formula  symmetry  system  lab value  theory  remark  result
PtTiS4  P2/m  -  -  DFT-PBE  doubtful: the gap is so narrow that the bands may be inverted  hole mass (harmonic mean over directions) 0.416 m_e
Zn5SSe3Te  Imm2  -  -  Stillinger-Weber (force field)  -  bulk modulus 77 GPa
hexagonal-diamond Ge  P63/mmc  -  highest zone-centre phonon 299 cm⁻¹ (4-layer polytype, powder, Raman)  DFT-PBEsol  without LO-TO splitting  top optical phonon 288 cm-1
Al2Ga3InN6  Cm  shear strain of +3.38% between the [100] and [010] directions  -  HSE06@PBE  -  calculated smallest direct gap 2.747 eV